r²SCAN run on Al5N2PAs2 (R3m) finished: cell volume per atom = 17.0 Å^3/atom
HSE06 run on LaLiCdAs₂ (P3m1, No. 156), (0001) biaxial strain, ε = -1.5% finished: cell volume per atom = 23.5 Å^3/atom
r2SCAN+D3(BJ) run on C₃₄H₁₆ (P2₁/c, No. 14) finished: cell volume per atom = 9.0 Å^3/atom; vs measured: volume = 9.23 Å³/atom (100 K, diffraction)
PET-OMAD-S (machine-learned potential) run on CdAsP (R3m, No. 160) finished: cell volume per atom = 20.1 Å^3/atom
r²SCAN run on Ca2MgAg4Zn3 (P-4m2) finished: cell volume per atom = 20.7 Å^3/atom
MACE-MPA-0 (machine-learned potential) run on Sc₂Ni₉Ga (P4/mmm, No. 123), (001) biaxial strain, ε = -2.4% finished: cell volume per atom = 12.1 Å^3/atom
PBEsol run on cubic dimagnesium germanide, (111) biaxial strain, ε = +1% finished: cell volume per atom = 21.8 Å^3/atom
HSE06+D3 run on C7H4BrNS (P21), at 4.5 GPa finished: cell volume per atom = 10.4 Å^3/atom
PBEsol run on Ca₂FePbO₆ (I4/m, No. 87) (remark: not the ground state) finished: cell volume per atom = 12.0 Å^3/atom
HSE06 run on HfNbW2Si2 (Amm2) finished: cell volume per atom = 16.0 Å^3/atom
PBEsol run on trizinc dinitride (I4/mmm, No. 139) finished: cell volume per atom = 11.5 Å^3/atom
HSE06 run on Pt₄BSi (C2/m, No. 12) finished: cell volume per atom = 14.1 Å^3/atom
rVV10 run on C₄₂H₂₄N₁₆S₂ (P1̄, No. 2) finished: cell volume per atom = 11.1 Å^3/atom
r2SCAN+D3(BJ) run on HfSSe (C2/m, No. 12), pressure: 1.5 GPa finished: cell volume per atom = 22.7 Å^3/atom
r²SCAN run on ordered ZrTe₀.₅Se₀.₅ (Amm2, No. 38) finished: cell volume per atom = 22.0 Å^3/atom
SOGGA run on ZrAg₂Ga (Fm3̄m, No. 225) finished: cell volume per atom = 17.3 Å^3/atom